First-principles data

Calculations on MnPt6Ni5 in P4/mmm (+1% biaxial strain in the (001) plane) with GGA-PBE yield a relative change in the (001) interplanar spacing of -1.320 %.
With LDA, we obtain for Sr2ZrRuO6 in P4/mmm (remark: doubtful) a N(E) within ~0.2 eV of EF of 0.435 states/eV per atom and a highest spin moment of any atom of 0.916 Bohr magnetons.
With PET-OMat-S (machine-learned potential), we obtain for Li2BrI in R3m a cell volume per atom of 29 Å^3/atom.
Calculations on NaBiRu2O6 in R3 with GGA-PBE (remark: doubtful) yield a highest spin moment of any atom of 1.345 Bohr magnetons.
With r²SCAN, we obtain for Sc2GaBi3 in P-6m2 (-2.25% biaxial strain in the (11-20) plane) a computed electronic band gap of 0.0 eV.
Calculations on SiO2 in I4_1/amd (at 8 GPa) with PBE+D3(BJ) yield a computed electronic band gap of 6.5 eV. Measurements on SiO2 (phase not stated) at ambient pressure find a band gap of 9.0 eV (indirect).
With r2SCAN+D3(BJ), we obtain for Al3B5N8 in Amm2 (remark: doubtful) a harmonic mean of the directional hole effective masses of 1.103 m₀.
Calculations on LaFePtGe2 in I-4m2 (-1.5% biaxial strain in the (001) plane) with GGA-PBE yield a N(E) within ~0.2 eV of EF of 1.034 states/eV per atom, a spin polarization ratio near the Fermi energy of -39.94 %, a highest spin moment of any atom of 2.183 Bohr magnetons, a total energy per atom referenced to zero strain of 4.175 meV/atom and a mean in-plane normal stress in the tension-positive convention of -1.982 GPa.
Calculations on Cd2BiTaO6 in R-3 (-3% biaxial strain in the (0001) plane, other dimensions held) with HSE06@PBE yield a computed electronic band gap of 3.1 eV.
With MACE-MPA-0 (machine-learned potential), we obtain for HfSnS4 in Cmmm (-1.6% biaxial strain in the (001) plane) a total energy per atom referenced to zero strain of 3.641 meV/atom and a mean in-plane normal stress in the tension-positive convention of -1.594 GPa.
Calculations on Ti2WPtSi4 in Pm with PET-OMat-S (machine-learned potential) yield a softest optical mode frequency at q = 0 (negative if unstable) of 64.91 cm^-1.
Calculations on ZrTiVN3 in P3m1 (-1.6% uniaxial strain along [1-100]) with GGA-PBEsol yield a cell volume per atom of 10 Å^3/atom.
Calculations on Hg2SSe in P-4m2 (+0.5% biaxial strain in the (001) plane) with GGA-PBE yield a total energy per atom referenced to zero strain of 0.163 meV/atom and a mean in-plane normal stress in the tension-positive convention of 0.179 GPa.
Calculations on BaSrTiSnO6 in Pmmm (at 2.5 GPa) with r²SCAN yield a length of lattice vector a of 4.018 Å, a cell length b of 5.657 Å, a lattice constant c of 5.677 Å, a mass density of 6.273 g/cc and an average nearest-neighbor distance ⟨dNN⟩ of 2.145 Å.
Calculations on CoFe in Cmmm with GGA-PBEsol yield a ΔEf of 0.0 eV atom⁻¹.
With r²SCAN, we obtain for Cu3Ga3Sn2 in P4mm a mass density of 7.614 g/cc, an average nearest-neighbor distance ⟨dNN⟩ of 2.701 Å, a length of lattice vector a of 3.067 Å, a lattice constant c of 14.77 Å and a mean radius of the first coordination shell around the gallium site of 2.848 Å.
With GGA-PBEsol, we obtain for Ti3Mo3Co7 in R3m (+1.5% biaxial strain in the (11-20) plane, other dimensions held) a N(E) within ~0.4 eV of EF of 1.411 states/eV per atom, a total energy per atom referenced to zero strain of 9.529 meV/atom and a mean in-plane normal stress in the tension-positive convention of 7.868 GPa.
With LDA, we obtain for senarmontite (Sb2O3) a cell volume per atom of 16 Å^3/atom. In experiments on it, the volume is 17.10 Å³/atom (diffraction).
Calculations on NbZrTi2O8 in I-4m2 with GGA-PBE yield a ΔEf of -2.8 eV atom⁻¹.
With GGA-PBEsol, we obtain for Ta2W2MoN5 in P3m1 (+0.8% biaxial strain in the (0001) plane) a relative change in the (0001) interplanar spacing of -0.468 %.
Calculations on HfTaSe4 in P2/m with PBE+D3(BJ) yield a minimum distance from Se to its nearest neighbors of 2.603 Å and a longest Se bond length in the first coordination shell of 2.655 Å.
With GGA-PBE, we obtain for MoSn3S8 in R-3m (+1.2% biaxial strain in the (0001) plane) a N(E) within ~0.4 eV of EF of 0.484 states/eV per atom, a total energy per atom referenced to zero strain of 1.340 meV/atom and a mean in-plane normal stress in the tension-positive convention of 0.815 GPa.
Calculations on TiSiO4 in C2 with GGA-PBE yield a ΔEf of -2.9 eV atom⁻¹.
Calculations on zinc-blende ZnS in F-43m with LDA yield a Poisson's ratio (Voigt–Reuss–Hill average) of 0.312, an isotropic aggregate VP of 5.580 km s⁻¹, a polycrystalline transverse sound velocity of 2.920 km s⁻¹ and a Debye characteristic temperature from elastic data of 366.5 K. In experiments on ZnS (F-43m), the Poisson's ratio is 0.28 (Cleartran), the longitudinal speed of sound is 5.51 km/s (β), the transverse speed of sound is 2.56 km/s (sphalerite) and the Debye temperature is 315 K (cubic, 300 K).
Calculations on Hf3TiO8 in P-4m2 (at 4 GPa) with GGA-PBE yield a cell volume per atom of 11 Å^3/atom.
With WC, we obtain for AuNiBi2 in P-3m1 (on the lattice of PdNiBi2) a N(E) within ~0.2 eV of EF of 0.429 states/eV per atom and an average vF of 6.822 10⁵ m/s.
With PBE+U, we obtain for Na2CrP2O8 in Pba2 a length of lattice vector a of 8.272 Å, a cell length b of 8.357 Å and a lattice constant c of 5.164 Å.
Calculations on V3Nb2C5 in I4/mmm with r²SCAN yield a N(E) within ~0.2 eV of EF of 0.535 states/eV per atom.
With GGA-PBEsol, we obtain for TaWCo6 in P-6m2 (-2% uniaxial strain along [0001]) a length of lattice vector a of 5.095 Å, a lattice constant c of 3.985 Å, a mass density of 13.32 g/cc, an average nearest-neighbor distance ⟨dNN⟩ of 2.445 Å, a minimum distance from W to its nearest neighbors of 2.507 Å and a longest W bond length in the first coordination shell of 2.549 Å.
Calculations on SrZrO3 in Cmcm with rigid-ion Morse (force field) yield a cell volume per atom of 14 Å^3/atom. Experimentally, SrZrO3 (Pnma) has a volume of 13.79 Å³/atom (diffraction).
With PBE+D3(BJ), we obtain for Hf2ZrTaSe8 in P2/m a ΔEf of -1.2 eV atom⁻¹.
Calculations on Mn3Fe3Ni4 in P4/mmm (+2.4% uniaxial strain along [110]) with PET-OMat-S (machine-learned potential) yield a total energy per atom referenced to zero strain of 1.972 meV/atom and a uniaxial normal stress (compression negative) of 2.465 GPa.